Simulation summary

Crystal  Symmetry  System  Functional  Remark  Result  expt.
YInGa2N4  Pmmm, No. 47  -  GGA-PBE  doubtful  density of states within about 0.2 eV of the Fermi energy 0.120 states/eV per atom  -
Cd4SSeTe2  Pm  -  MACE-MPA-0 (machine-learned potential)  -  V/N 32.1 Å³ per atom  -
ordered Si0.5Ge0.5  Amm2, No. 38  biaxially strained by +2.4% in the (100) plane  LDA  -  V/N 21.4 Å³ per atom  -
4H-SiC  -  -  LDA  -  hole eff. mass (directional harmonic avg.) 0.639 m_0  hole mass 1 m_e (4H, density-of-states)
Co4Pd3Ni  Amm2  -3% biaxial strain in the (001) plane  WC  -  calculated band gap 0.00 eV  -
AgTlSe  Pnma, No. 62  -  GGA-PBE  -  ΔE_f -0.24 eV/atom  formation enthalpy -74.3 kJ/mol (298 K, EMF)
ordered In0.5Al1.5O3  R3, No. 146  -  SevenNet-l3i5+D3(BJ) (machine-learned potential)  -  ΔE_f -2.69 eV/atom  -
Li4MoFe3P4  Amm2, No. 38  -  GGA-PBEsol  -  density of states within about 0.4 eV of the Fermi energy 0.527 states/eV per atom; spin polarization near the Fermi level -30.33 %; largest atomic spin magnetic moment 1.278 μB  -
ZnSnO3  C2/m, No. 12  ε_[010] = -1%, uniaxial  GGA-PBEsol  -  calculated band gap 0.76 eV  ZnSnO3 (phase not stated): band gap 3.5 eV (1e+20 carriers per cm³)
Li4CaSe2I2  P4/mmm, No. 123  -  GGA-PBEsol  -  c13 18.10 GPa; c33 36.25 GPa; c44 10.32 GPa; Poisson's ratio (Voigt–Reuss–Hill average) 0.305; longitudinal wave velocity of the polycrystalline aggregate 3.447 km/s; v_t (polycrystal) 1.824 km/s  -
alpha-Li2O  -  -  PBE+D3  -  conduction-band effective mass 0.52 m_0  -
HfZr5N6  P-6m2, No. 187  biaxially strained by -1.2% in the (11-20) plane  GGA-PBE  -  density of states within about 0.4 eV of the Fermi energy 0.257 states/eV per atom; E_strain 6.322 meV/atom; average in-plane normal stress (+ tensile, − compressive) -6.862 GPa  -
ordered Mg0.75Zn0.25O  Pm-3m, No. 221  -  r²SCAN  -  V/N 9.4 Å³ per atom  -
Cu3Au-type Ag3Au  -  -  GGA-PBEsol  -  lowest zone-center optical phonon frequency (negative if imaginary) 109.3 cm-1  -
TaCo2Al  P4/mmm, No. 123  -  LDA  -  density of states within about 0.2 eV of the Fermi energy 0.721 states/eV per atom; ⟨v_F⟩ 3.752 10⁵ m/s  -
pyrargyrite (Ag3SbS3)  R3c, No. 161  -  r²SCAN  without LO-TO splitting  highest Γ-point phonon frequency 335 cm-1  highest zone-centre phonon 322 cm⁻¹ (powder, 77 K, infrared absorption)
BiScO3  P4mm  at 5 GPa  GGA-PBE  -  mean electronic dielectric constant ε_∞ 6.211; static refractive index n(0) averaged over directions 2.492; refractive index difference n_e − n_o -0.252  -
Sr3HfNb2O9  P4/mmm  -  CHGNet 0.3.0 (machine-learned potential)  -  c44 34.06 GPa; Poisson's ratio (Voigt–Reuss–Hill average) 0.339; longitudinal wave velocity of the polycrystalline aggregate 5.951 km/s; v_t (polycrystal) 2.934 km/s; Debye temperature from elastic constants 408.0 K  -
NaCuSe  P4/nmm  -  PBEsol+D3(BJ)  -  lowest zone-center optical phonon frequency (negative if imaginary) 65.77 cm-1  -
In3P2As  P3m1  -  PBE0@PBE  -  calculated direct gap E_g,dir 1.739 eV  -
ordered Sn0.125Si0.875  Pm, No. 6  +1.5% biaxial strain in (100), no Poisson relaxation  GGA-PBE  -  E_strain 6.048 meV/atom; average in-plane normal stress (+ tensile, − compressive) 2.830 GPa  -
CoMnNiS4  Imma  -  MACE-MPA-0 (machine-learned potential)  -  Voigt–Reuss–Hill shear modulus 43.65 GPa; VRH Young's modulus 115.3 GPa  -
SnSi2  I-4m2  -  r²SCAN  without LO-TO splitting  highest Γ-point phonon frequency 444 cm-1  -
Ge2CO2  I-4m2  -3% biaxial strain in the (001) plane  PBE+D3(BJ)  -  a-axis length 3.037 angstrom; c 12.95 angstrom; ρ_calc 5.261 g cm⁻³; mean nearest-neighbour distance 1.828 angstrom; min. O–1NN distance 1.805 angstrom; d_max from O to its first coordination shell 1.805 angstrom  -
CdSiCS  P3m1  -  HSE06@PBE  -  calculated band gap 1.54 eV  -
Ta2WMoAl12  Pmmm, No. 47  -  r²SCAN  doubtful: it includes the strain energy of another functional's geometry  ΔE_f -0.30 eV/atom  -
GdMnGe2  Immm, No. 71  -  PBE+U  -  magnetic moment 1.16 μB per atom  -
Pb6SSe3Te2  P3m1  -  GGA-PBEsol  -  bulk modulus B_0 51 GPa  -
HfSnS2Se2  C2, No. 5  -  GW (G0W0@PBE)  -  calculated band gap 2.09 eV  -
TlAlNP  R3m  -  GGA-PBEsol  -  ΔE_f -0.19 eV/atom  -
Cs2CdSe2O6  R-3m, No. 166  -  LDA  -  ρ_calc 5.452 g cm⁻³; mean nearest-neighbour distance 2.013 angstrom; a-axis length 5.752 angstrom; c 20.16 angstrom; Cs-site bond length averaged over the 9 nearest neighbours 3.121 angstrom  a = 5.825, c = 20.801 Å (298 K, diffraction)
PtAl2  I4/mmm, No. 139  -  r²SCAN  -  density of states within about 0.2 eV of the Fermi energy 0.223 states/eV per atom; ⟨v_F⟩ 9.982 10⁵ m/s; Voigt–Reuss–Hill shear modulus 44.07 GPa; VRH Young's modulus 121.1 GPa; c11 179.0 GPa; c12 173.6 GPa  -